Computed values

Compound, Space group, System, Theory, Calculated band gap E_g [eV], lab value
SrBi2O6, "P-31m, #162", -, rVV10, 0.9, optical gap = 1.93 eV (diffuse reflectance)
rock-salt VO, Fm-3m, on the r2SCAN+U structure, G0W0@r2SCAN with spin-orbit coupling, 2.3, -
rock salt magnesia, -, -, LDA, 5.0, band gap = 7.7 eV (rock salt)
rubidium metaborate, "R-3c, #167", -, r2SCAN0, 6.7, -
jeppeite (potassium hexatitanate), "C2/m, #12", with r2SCAN cell and atomic positions, CAM-B3LYP, 7.6, band gap = 3.5 eV (powder)
rutile manganese difluoride, "P42/mnm, #136", after r2SCAN+U structural relaxation, r2SCAN with its own U and V, 4.5, band gap = 9.0 eV (rutile)
AlI3, P21/c, -, optB88-vdW, 2.9, -
rhombohedral elemental antimony, "R-3m, #166", -, RPBE, 0.0, Sb (amorphous): band gap = 0.1 eV
wittichenite (BiCu3S3), -, with r2SCAN cell and atomic positions, HSE06 with spin-orbit coupling, 1.3, "optical gap = 1.4 eV (direct forbidden Tauc fit, optical absorption)"
GdFeO3-type YTiO3, -, -, HSE06, 2.1, "band gap = 1.0 eV (Mott gap, approximate)"
rock salt rubidium iodide, "Fm-3m, #225", -, r2SCAN0, 5.8, band gap = 6.1 eV (rocksalt)
wurtzite gallium(III) nitride, -, with r2SCAN cell and atomic positions, QSGW with the vertex, 3.9, "band gap = 3.44 eV (wurtzite, 300 K)"